DFT results

HSE predicts that BNO4 in P21/c has a calculated E_g (direct) of 3.50 eV.
HSE gives Ba6Hf4IrO36Ta7Tl6 in R-3m a calculated E_g (direct) of 3.02 eV.
HSE predicts that MgSb2Sn in P-42c has a calculated E_g (direct) of 0.48 eV and a calculated fundamental gap including spin–orbit effects of 0.15 eV.
r²SCAN gives O6TbVZr in P21/c (remark: 4f levels left out) a calculated E_g (direct) of 2.95 eV.
r²SCAN gives Li3(B2H7)(BH4)2 in Cmmm a calculated E_g (direct) of 6.15 eV.
r²SCAN gives low-cristobalite GaO4P a calculated E_g (direct) of 5.36 eV. In the lab, GaO4P (P3121) shows a band gap of 7.1 eV.
HSE predicts that Ca2FeNbO6 in P1 has a calculated E_g (direct) of 2.92 eV.
HSE gives CuLiO4P in Pnma a calculated E_g (direct) of 3.38 eV, a calculated density of 3.89 g/cm3 and an energy above the convex hull of competing phases of 23 meV/atom.
HSE predicts that Zr2(PO2F2)2(PO3F)(PO4)F in P21/m has a calculated E_g (direct) of 6.37 eV.
r2SCAN+U gives CrMoO6Ti in P42nm a calculated E_g (direct) of 1.24 eV.
HSE predicts that KCrSe2 in R-3m has a calculated E_g (direct) of 2.20 eV.
r2SCAN+U gives LaV3O6 in P42/n a calculated E_g (direct) of 0.78 eV.
HSE predicts that brannerite-type MgO6V2 has a calculated E_g (direct) of 4.17 eV.
HSE predicts that Cu3LiO6Ti2 in C2/m has a calculated E_g (direct) of 2.54 eV.
r²SCAN gives Ca3Fe2C2H in I-4m2 a calculated E_g (direct) of 0.38 eV.
HSE predicts that Cd2I2Se in P-3m1 has a calculated E_g (direct) of 2.08 eV and a calculated fundamental gap including spin–orbit effects of 1.53 eV.